{"compound": "FeGe2", "space_group": "I4/mcm", "system": "uniaxial strain ∥ [100]: +3%", "method": "PBEsol", "volume [Å³/atom]": 14}
{"compound": "BaZrPd2Sb2", "space_group": "P-3m1", "method": "MS-PBEl", "volume [Å³/atom]": 25}
{"compound": "ZnAu5P", "space_group": "P4/mmm", "method": "OFR2", "volume [Å³/atom]": 17}
{"compound": "rhombohedral KNbO3", "space_group": "R3m", "method": "r2SCAN", "volume [Å³/atom]": 13, "measured": "KNbO3 (P4mm): volume = 12.98 Å³/atom (diffraction)"}
{"compound": "LaCoH6", "space_group": "R-3m", "method": "PET-OMat-S (machine-learned potential)", "volume [Å³/atom]": 8}
{"compound": "ScNi4Zn", "space_group": "F-43m", "method": "OFR2", "volume [Å³/atom]": 12}
{"compound": "4H-Ag", "system": "uniaxial strain ∥ [0001]: -2%", "method": "r2SCAN", "volume [Å³/atom]": 17, "measured": "unstrained Ag (P63/mmc): volume = 18.04 Å³/atom (diffraction)"}
{"compound": "Ta2TiWCo8", "space_group": "P-4m2", "method": "PBEsol", "volume [Å³/atom]": 12}
{"compound": "Zr3C2", "space_group": "P4/mbm", "method": "HSE06", "volume [Å³/atom]": 13}
{"compound": "BiAs7O12", "space_group": "P1", "method": "r2SCAN+D3(BJ)", "volume [Å³/atom]": 15}
{"compound": "CrMoC2", "space_group": "P-6m2", "method": "HSEsol", "volume [Å³/atom]": 9}
{"compound": "C6H11Cl3O2", "space_group": "P2_1/c", "system": "at 1 GPa", "method": "LDA", "volume [Å³/atom]": 9, "measured": "C6H11Cl3O2 (P21/c) at ambient pressure: volume = 11.18 Å³/atom (203 K, diffraction)"}
{"compound": "B3 BeS", "system": "+0.75% equibiaxial strain in (111)", "method": "optPBE-vdW", "volume [Å³/atom]": 15}
{"compound": "Pb2Sb2S3Po2", "space_group": "P-3m1", "method": "rVV10", "volume [Å³/atom]": 30}
{"compound": "HfTiRu3", "space_group": "P4mm", "method": "PET-OMat-S (machine-learned potential)", "volume [Å³/atom]": 16}
{"compound": "OsRuRh8", "space_group": "P2/m", "system": "-1% biaxial strain in the (100) plane", "method": "PET-OMAD-S (machine-learned potential)", "volume [Å³/atom]": 13}
{"compound": "Hf3TiPt6", "space_group": "Amm2", "system": "+1% equibiaxial strain in (001)", "method": "PET-OMat-S (machine-learned potential)", "volume [Å³/atom]": 18}
{"compound": "PtPd2NiGe4", "space_group": "Pm", "method": "SOGGA", "volume [Å³/atom]": 15}
{"compound": "CdGa4O7", "space_group": "C2/c", "method": "r2SCAN", "volume [Å³/atom]": 13}
{"compound": "Ca3YPt4", "space_group": "I4/mmm", "system": "uniaxial strain ∥ [001]: +1.5%", "method": "PET-OMAD-S (machine-learned potential)", "volume [Å³/atom]": 20}
{"compound": "RbYIn2Br6", "space_group": "R3", "system": "+1.6% equibiaxial strain in (10-10)", "method": "SevenNet-l3i5 (machine-learned potential)", "volume [Å³/atom]": 43}
{"compound": "Pb3TaSn2O9", "space_group": "P-3m1", "method": "r2SCAN", "volume [Å³/atom]": 14}
{"compound": "Ti3PtSi4", "space_group": "Pm", "method": "r2SCAN", "volume [Å³/atom]": 15}
{"compound": "BaMn2As2", "space_group": "I4/mmm", "method": "r2SCAN", "volume [Å³/atom]": 23}